1. chalcopyrite lithium aluminum ditelluride: HSE06 hybrid DFT computed minimum direct band gap 3.13 eV
2. B1 Br1 Mg2 N2 (#15): HSE06 hybrid DFT computed minimum direct band gap 5.10 eV, crystallographic density D_x 3.00 g/cm^3, energy relative to competing phases 31 meV per atom; vs lab value: B1 Br1 Mg2 N2 (monoclinic): density 3.004 g/cm³ (powder, X-ray density)
3. P1 Sr1 (#189): HSE06 hybrid DFT computed minimum direct band gap 1.86 eV
4. Cu2 S1 Se2 Zr1 (#12): HSE06 hybrid DFT computed minimum direct band gap 1.43 eV
5. O4 Sr1 Tl2 (#62): HSE06 hybrid DFT computed minimum direct band gap 1.24 eV
6. In1 Na1 Te2 (#140): HSE06 hybrid DFT computed minimum direct band gap 1.53 eV, computed band gap with SOC 1.23 eV
7. Cl4 Na2 Sr1 (#63): HSE06 hybrid DFT computed minimum direct band gap 6.39 eV
8. N6 Ta3 Y1 (#11): HSE06 hybrid DFT computed minimum direct band gap 0.97 eV
9. Al6 C3 N2 (#166): HSE06 hybrid DFT computed minimum direct band gap 3.27 eV, crystallographic density D_x 3.16 g/cm^3, energy relative to competing phases 56 meV per atom; vs lab value: density 3.04 g/cm³
10. dysprosium stannate (#227): HSE06 hybrid DFT (remark: 4f levels left out) computed minimum direct band gap 4.60 eV, computed band gap with SOC 4.58 eV
11. Ge1 Na2 O4 Zn1 (#10): r2SCAN meta-GGA computed minimum direct band gap 2.60 eV
12. chalcopyrite BeGeAs2: r2SCAN+rVV10 computed minimum direct band gap 1.31 eV
13. tricalcium tellurate (#148): HSE06 hybrid DFT computed minimum direct band gap 5.26 eV, computed band gap with SOC 4.96 eV
14. double perovskite barium lutetium tantalate: HSE06 hybrid DFT computed minimum direct band gap 5.07 eV, computed band gap with SOC 4.99 eV, crystallographic density D_x 8.19 g/cm^3, energy relative to competing phases -75 meV per atom
15. sulphuryl fluoride (#92): HSE06 hybrid DFT computed minimum direct band gap 8.39 eV
16. Cr1 Ge1 S3 (#148): HSE06 hybrid DFT computed minimum direct band gap 2.51 eV
17. Na2Mg2(SO4)3 (C2/c): HSE06 hybrid DFT computed minimum direct band gap 7.47 eV
18. Al2 Be1 Te4 (#82): HSE06 hybrid DFT computed minimum direct band gap 2.53 eV
19. O6 Sb1 Ti1 Y1 (#149): r2SCANh computed minimum direct band gap 4.55 eV, crystallographic density D_x 5.28 g/cm^3, energy relative to competing phases 20 meV per atom
20. Hf2TiO6 (Pbcn): HSE06 hybrid DFT computed minimum direct band gap 5.15 eV
21. strontium metaniobate (#62): HSE06 hybrid DFT computed minimum direct band gap 4.48 eV, crystallographic density D_x 5.19 g/cm^3, energy relative to competing phases -31 meV per atom; vs lab value: SrNb2O6 (P21/c): band gap 4.18 eV (powder, UV-vis diffuse reflectance absorption edge); SrNb2O6 (monoclinic, P21/c): density 5.11 g/cm³ (298 K)
22. CuPt2S4 (P2/m): HSE06+D3 computed minimum direct band gap 1.35 eV, crystallographic density D_x 8.03 g/cm^3, energy relative to competing phases -16 meV per atom
23. orthopyroxene magnesium metagermanate: HSE06 hybrid DFT computed minimum direct band gap 4.99 eV, computed band gap with SOC 4.99 eV; vs lab value: optical gap 5.68 eV (polycrystal, 295 K, diffuse reflectance)
24. Ca1 F6 Mg2 (#12): HSE06 hybrid DFT computed minimum direct band gap 9.37 eV